Calculated properties

Zn2SSe (P-4m2), -1.6% biaxial strain in the (001) plane by DFT-PBEsol → lowest optical phonon at the zone centre (negative if imaginary) 73.28 cm⁻¹, mean electronic relative permittivity 6.711
ordered Hf₀.₂₅Zr₀.₇₅Si (No. 6) by vdW-DF-cx → density of states within about 0.2 eV of the Fermi level 0.254 states/eV per atom
FeRu (Fd-3m) by DFT (LDA) (remark: not the ground state; doubtful) → energy of formation 0.1 eV per atom
ordered AlTe₀.₅Se₀.₅ (No. 160) by vdW-DF-C09 → energy of formation -0.5 eV per atom
Nb4VN5 (I4/mmm) by MACE-MPA-0 (machine-learned potential) → elastic constant C44 54.44 GPa, Poisson's ratio (Hill average) 0.351, longitudinal speed of sound in a polycrystal 7.093 km/s, transverse speed of sound in a polycrystal 3.395 km/s, elastic Debye temperature 517.2 K
Ti₃Co₃Ge₂Si (No. 189) by DFT (LDA) (remark: doubtful: it includes the strain energy of another functional's geometry) → energy of formation -0.7 eV per atom
Mg₂Cd₂CaZnO₆ (No. 8) by DFT-PBEsol (remark: without LO-TO splitting) → top optical phonon 576 cm⁻¹
BaSrHf2O6 (P4/mmm), +1% biaxial strain in the (110) plane by PET-OMAD-S (machine-learned potential) → energy relative to the unstrained cell 2.776 meV/atom, mean in-plane stress, positive in tension 3.112 GPa
CdZnTe2 (P-4m2), -2% biaxial strain in the (001) plane by DFT-PBE → volume 32 Å³ per atom
Ga₃SbAs₂ (No. 156) by PET-MAD-S 1.6 (machine-learned potential) → elastic constant C44 33.11 GPa, Poisson's ratio (Hill average) 0.240, Vickers hardness (empirical estimate) 5.523 GPa, longitudinal speed of sound in a polycrystal 4.468 km/s, transverse speed of sound in a polycrystal 2.612 km/s, elastic Debye temperature 295.6 K
ordered Si₀.₅Ge₀.₅ (No. 166), +2% axial strain in the [112̄0] direction by DFT-PBE (remark: without LO-TO splitting) → top optical phonon 462 cm⁻¹ [expt.: Si0.5Ge0.5 (diamond-type random alloy, Fd-3m): highest zone-centre phonon 490 cm⁻¹ (film, 300 K, Raman scattering)]
MnTe (No. 194), at a pressure of 1 GPa by DFT-HSE06 → net moment 0.0 μB per atom
ordered PtGe₀.₅Si₀.₅ (No. 123), at a pressure of 2 GPa by DFT-PBE → volume 16 Å³ per atom
W₂MoGeSi₅ (No. 8) by DFT-r2SCAN → volume 14 Å³ per atom
C54 TiSi2 (Fddd), +0.75% uniaxial strain along [010] by SevenNet-0 (machine-learned potential) → energy relative to the unstrained cell 0.324 meV/atom, uniaxial stress, positive in tension 0.985 GPa
PbZnTe₂ (No. 115) by PET-MAD-S 1.6+D3(BJ) (machine-learned potential) → energy of formation -0.3 eV per atom
V₃NbC₄ (No. 65), constrained to the Ta₃NbC₄ lattice by r²SCAN+rVV10 → density of states within about 0.2 eV of the Fermi level 0.615 states/eV per atom
HfWC₂ (No. 74) by DFT-PBE → density of states within about 0.4 eV of the Fermi level 0.341 states/eV per atom
ordered Mg₀.₅Cd₀.₅ (No. 51) by DFT-PBEsol → lattice constant a 4.923 Å, lattice constant b 3.205 Å, lattice constant c 5.187 Å, density 5.547 g/cm³, mean distance to the nearest neighbour 3.017 Å [expt.: a = 5.005, b = 3.227, c = 5.277 Å (diffraction, on the paper's own axes)]
YSi3 (Pm-3m), at 10 GPa by DFT-PBEsol → volume 16 Å³ per atom
TiLaO3 (R-3) by DFT-PBEsol → density of states within about 0.2 eV of the Fermi level 0.501 states/eV per atom, spin polarisation near the Fermi level 95.36 %, largest spin moment on one atom 0.730 μB [expt.: TiLaO3 (orthorhombic, Pnma): ordered moment 0.46 μB (for Ti)]
TiVZn₆ (No. 123), +1% axial strain in the [110] direction by DFT-PBE → lattice constant a 3.896 Å, lattice constant c 7.682 Å, density 6.992 g/cm³, mean distance to the nearest neighbour 2.714 Å, shortest distance from V to its first shell of neighbours 2.704 Å, longest distance from V to its first shell of neighbours 2.767 Å
LiVSiO₄ (No. 63) by DFT-r2SCAN → largest spin moment on one atom 1.850 μB
ordered Sc₀.₅In₀.₅N (No. 12), +0.5% (001) biaxial strain by DFT (LDA) (remark: doubtful) → hole mass (harmonic mean over directions) 0.580 m_e